Calculated properties

| Crystal | Symmetry | experiment | Method | Result |
|---|---|---|---|---|
| CuCrSe2 (copper chromium diselenide) | P3m1 | - | r²SCAN | largest local moment 2.99 μ_B; net magnetization 0.00 T; energy of the lowest non-ferromagnetic order relative to the ferromagnetic state -3 meV per magnetic atom |
| RbGe2Br5 | Ama2 | - | r²SCAN+rVV10 | volume per atom 31.7 Å^3/atom |
| LaF3 (lanthanum(III) fluoride) | P63/mmc | volume = 13.70 Å³/atom (diffraction) | r²SCAN+rVV10 | volume per atom 13.6 Å^3/atom |
| TlGeI3 | Pnma | - | r²SCAN+rVV10 | volume per atom 35.9 Å^3/atom |
| CsK2P | Fm-3m | - | r²SCAN | magnetic moment per atom 0.00 μB per atom |
| LiCr2O4 | P4122 | - | r²SCAN+U | largest local moment 2.42 μ_B; net magnetization 0.86 T; energy of the lowest non-ferromagnetic order relative to the ferromagnetic state 7 meV per magnetic atom |
| LiTlO2 | I41/amd | - | r²SCAN | density 8.42 g cm⁻³ |
| cubic CsPbF3 | Pm-3m | - | HSE | enthalpy of formation -2.55 eV/atom |
| NaZn4Sb3 | R-3m | - | r²SCAN+rVV10 | bulk modulus K 39 GPa |
| LiAlC | Pnma | - | r²SCAN | magnetic moment per atom 0.00 μB per atom |
| AsBrCl7 | P-1 | - | r²SCAN+rVV10 | computed Eg (direct) 1.31 eV |
| SbBO4 | I41/amd | - | r²SCAN | enthalpy of formation -1.79 eV/atom |